{"compound": "CdAlSbTe", "space_group": "R3m", "method": "r2SCAN+rVV10", "bulk modulus B0 [GPa]": 49}
{"compound": "Rb3PaSe4", "space_group": "Cmmm", "method": "r2SCAN+rVV10", "bulk modulus B0 [GPa]": 27}
{"compound": "Nd2InTe", "space_group": "Cmcm", "method": "r2SCAN+rVV10", "bulk modulus B0 [GPa]": 61}
{"compound": "LiCa2FeN2", "space_group": "P4_2/mnm", "method": "r2SCAN", "bulk modulus B0 [GPa]": 77}
{"compound": "tetragonal La4310", "experimental value": "La4Ni3O10 (monoclinic trilayer Ruddlesden-Popper, P21/c): bulk modulus = 188 GPa (powder, 300 K, high-pressure synchrotron XRD)", "method": "r2SCAN", "bulk modulus B0 [GPa]": 183}
{"compound": "tetragonal scheelite BVO", "experimental value": "BiVO4 (C2/c): bulk modulus = 150 GPa", "method": "r2SCAN+rVV10", "bulk modulus B0 [GPa]": 145}
{"compound": "Ca12Al14O33 (C12A7)", "space_group": "I-4", "method": "r2SCAN", "bulk modulus B0 [GPa]": 105}
{"compound": "Sc3Rh3SiP2", "space_group": "P-62m", "method": "r2SCAN", "bulk modulus B0 [GPa]": 174}
{"compound": "Ag2CdSiO4", "space_group": "I-4", "method": "r2SCAN+rVV10", "bulk modulus B0 [GPa]": 109}
{"compound": "Nb2Fe3Al", "space_group": "P6_3/mmc", "method": "r2SCAN", "bulk modulus B0 [GPa]": 164}
{"compound": "Ca8La8Fe8Sn7RuO48", "space_group": "P1", "method": "r2SCAN+U", "bulk modulus B0 [GPa]": 172}
{"compound": "Zr4C2O", "space_group": "C2/m", "method": "r2SCAN", "bulk modulus B0 [GPa]": 175}
{"compound": "NaGa(SO4)2", "space_group": "C2/m", "method": "r2SCAN+rVV10", "bulk modulus B0 [GPa]": 56}
{"compound": "Ga2AlTe3", "space_group": "C2/m", "method": "r2SCAN+rVV10", "bulk modulus B0 [GPa]": 23}
{"compound": "Ba3Ru2O9", "space_group": "R-3c", "method": "r2SCAN", "bulk modulus B0 [GPa]": 79}
{"compound": "YPt5Si", "space_group": "P4/mmm", "method": "r2SCAN", "bulk modulus B0 [GPa]": 203}
{"compound": "ThHfNb2C4", "space_group": "P2/m", "method": "r2SCAN", "bulk modulus B0 [GPa]": 238}
{"compound": "Sc3AsS", "space_group": "Pnma", "method": "r2SCAN", "bulk modulus B0 [GPa]": 97}
{"compound": "Ti2WIn", "space_group": "P4/mmm", "method": "r2SCAN+rVV10", "bulk modulus B0 [GPa]": 150}
{"compound": "Cs2WO4", "space_group": "C2/m", "method": "r2SCAN+rVV10", "bulk modulus B0 [GPa]": 26}
{"compound": "Mg7SiN6", "space_group": "Ibam", "method": "r2SCAN", "bulk modulus B0 [GPa]": 130}
{"compound": "Ti3Nb2C5", "space_group": "C2/m", "method": "r2SCAN", "bulk modulus B0 [GPa]": 282}
{"compound": "Ti4PdZn", "space_group": "P4/mmm", "method": "r2SCAN", "bulk modulus B0 [GPa]": 135}
{"compound": "Ti8C4O3", "space_group": "C2/m", "method": "r2SCAN", "bulk modulus B0 [GPa]": 223}
{"compound": "Ni5ZrO4(BO3)2", "space_group": "Pmc2_1", "method": "r2SCAN", "bulk modulus B0 [GPa]": 172}
{"compound": "BaSe3", "space_group": "P-421m", "method": "r2SCAN+rVV10", "bulk modulus B0 [GPa]": 37}
{"compound": "MgBe2Se3", "space_group": "Cc", "method": "r2SCAN+rVV10", "bulk modulus B0 [GPa]": 69}
{"compound": "CrRh3", "space_group": "Pm-3m", "method": "r2SCAN", "bulk modulus B0 [GPa]": 241}
{"compound": "CuZn2AlSe4", "space_group": "I-42m", "method": "r2SCAN", "bulk modulus B0 [GPa]": 68}
{"compound": "Ag3P11", "space_group": "Cm", "method": "r2SCAN", "bulk modulus B0 [GPa]": 59}
{"compound": "Ba2YGaTe5", "space_group": "Cmc2_1", "method": "r2SCAN+rVV10", "bulk modulus B0 [GPa]": 33}
{"compound": "RaSrO2", "space_group": "R-3m", "method": "r2SCAN", "bulk modulus B0 [GPa]": 78}